[PET-OMat-S (machine-learned potential)] GaSr₂SiAs (P2₁/m, No. 11): modulus of rigidity (Hill average) = 17.60 GPa, Young's modulus (Voigt–Reuss–Hill average) = 44.98 GPa, ν_VRH = 0.278, longitudinal acoustic velocity (polycrystalline average) = 3.830 km s⁻¹, transverse sound velocity v_t of the polycrystalline aggregate = 2.124 km s⁻¹, θ_D from elastic constants = 227.7 K
[GGA-PBEsol] Al₇NiCo₂Ru₄ (C2/m, No. 12): electronic density of states near the Fermi level (within about 0.4 eV) = 0.482 states/eV per atom, modulus of rigidity (Hill average) = 121.1 GPa, Young's modulus (Voigt–Reuss–Hill average) = 303.5 GPa, ν_VRH = 0.253, longitudinal acoustic velocity (polycrystalline average) = 7.071 km s⁻¹, transverse sound velocity v_t of the polycrystalline aggregate = 4.064 km s⁻¹
[SevenNet-l3i5 (machine-learned potential)] Fe6Co2Pt3Ni (Amm2), +0.75% biaxial strain in the (100) plane: strain energy = 0.989 meV atom⁻¹, direction-averaged in-plane stress σ_ip (positive for tension) = 1.612 GPa
[GGA-PBEsol] InPt₂Cr (P4/mmm, No. 123): maximum local spin moment = 3.482 μ_B
[HSE] CaCoSb2 (P4/nmm), at 6 GPa: magnetic moment per atom = 0.45 μ_B/atom
[GGA-PBEsol] Cr₂O₃ (Immm, No. 71), spins up-up-down: average nearest-neighbor distance = 1.968 angstrom
[HSE] AlCoNO (Pmc2₁, No. 26) (remark: not the ground state): heat of formation = -1.61 eV atom⁻¹
[r²SCAN] MoRu12 (Im-3), -0.75% biaxial strain in the (001) plane: density = 11.87 g/cm³, average nearest-neighbor distance = 2.579 angstrom, shortest bond length from Mo to its first coordination sphere = 2.638 angstrom, d_max from Mo to its first coordination shell = 2.667 angstrom, out-of-plane strain ε_⊥ for the (001) orientation = 0.626 %
[DFT-LDA] ZnAt₂ (I-42d, No. 122) (remark: doubtful: it relaxed to a cell whose proportions differ from the given one's by over 8%): electron effective mass m* = 0.15 m_0
[LMBJ] Mg₅CaAs₄ (P-3m1, No. 164), +2% biaxial strain in the (0001) plane, other dimensions held: directional harmonic mean hole mass ⟨1/m_h*⟩⁻¹ = 0.294 m_0
[PBEsol+DMFT] Ti5Co3 (P4/mmm), at 12 GPa: largest long-lived d-shell local moment in the paramagnetic state = 0.283 μ_B, max. d-shell μ_inst = 1.647 μ_B, m*/m_band = 1.377
[r2SCAN+D3(BJ)] TaSe2 (Fmm2), -1% biaxial strain in the (010) plane: d_max from Se to its first coordination shell = 2.584 angstrom, out-of-plane strain ε_⊥ for the (010) orientation = 0.248 %
[GGA-PBEsol] stannite-type MnCu₂GeSe₄: transverse sound velocity v_t of the polycrystalline aggregate = 2.008 km s⁻¹, θ_D from elastic constants = 241.4 K
[GGA-PBEsol] ordered Ge₀.₅Si₀.₅O₂ (Fdd2, No. 43): cell volume per atom = 15.1 Å³/atom
[PET-MAD-S 1.6 (machine-learned potential)] Ag4AlSnSb2 (P-4m2): heat of formation = 0.15 eV atom⁻¹
[GGA-PBEsol] Mn₄CrNb₅ (P4/mmm, No. 123), -4.5% biaxial strain in the (001) plane, other dimensions held: average nearest-neighbor distance = 2.549 angstrom, shortest bond length from Cr to its first coordination sphere = 2.558 angstrom, d_max from Cr to its first coordination shell = 2.558 angstrom
[PET-OMat-S (machine-learned potential)] Cu₆Co (R-3, No. 148): cell volume per atom = 11.6 Å³/atom
[MACE-MPA-0 (machine-learned potential)] RuCrCoGa (F-43m): B_0 = 181 GPa
[LDA+U+SOC] AmOBr, sheet, +2.25% biaxial strain in its plane: magnetic moment per atom = 1.87 μ_B/atom
[WC] CuS (F-43m, No. 216) (remark: doubtful: it includes the strain energy of another functional's geometry): total energy with respect to the C2/m structure = -58.81 meV atom⁻¹
[MACE-MPA-0 (machine-learned potential)] RuFeCe₂Si₂ (P-4m2, No. 115): B_0 = 60 GPa
[r²SCAN] SnAgSb (P3m1, No. 156), -0.5% biaxial strain in the (0001) plane: theoretical bandgap = 0.00 eV
[HSE06+D3(BJ)] Bi₂Sr₃O₄Te₂ (R-3m, No. 166): θ_D from elastic constants = 247.1 K
[PET-OMat-S (machine-learned potential)] BaKAs (P-62m, No. 189): elastic tensor component C44 = 13.92 GPa, ν_VRH = 0.281, longitudinal acoustic velocity (polycrystalline average) = 3.235 km s⁻¹, transverse sound velocity v_t of the polycrystalline aggregate = 1.786 km s⁻¹, θ_D from elastic constants = 179.6 K
[GGA-PBEsol] GeO₂ (Pbca, No. 61): cell volume per atom = 9.8 Å³/atom [experimental value: GeO2 (P42/mnm): volume = 9.21 Å³/atom (diffraction)]
[PET-OMat-S (machine-learned potential)] CoPtPd2 (I-4m2): B_0 = 171 GPa
[GGA-PBEsol] Sn₃W₂SSe₉ (P3m1, No. 156): theoretical bandgap = 0.00 eV
[MACE-MPA-0 (machine-learned potential)] 2H-NiBaO₃, +2% biaxial strain in the (0001) plane, other dimensions held: strain energy = 8.355 meV atom⁻¹, direction-averaged in-plane stress σ_ip (positive for tension) = 4.783 GPa
[TASK] FeScBa₂O₆ (P4/mmm, No. 123), P4/mmm order with 67% unlike pairs: maximum local spin moment = 3.101 μ_B
[MVS] anticotunnite Li₂O, at 16 GPa: directional harmonic mean hole mass ⟨1/m_h*⟩⁻¹ = 1.504 m_0
[r²SCAN] Hg₃CdBe₃S₇ (R3m, No. 160): density = 5.566 g/cm³, average nearest-neighbor distance = 2.264 angstrom, lattice parameter a = 3.810 angstrom, lattice constant c = 68.76 angstrom, ⟨d⟩ from the Hg site to its 4 NNs = 2.523 angstrom
[r²SCAN] YLa₇O₁₂ (Pm, No. 6), -1.6% biaxial strain in the (001) plane: theoretical minimum vertical band gap = 3.068 eV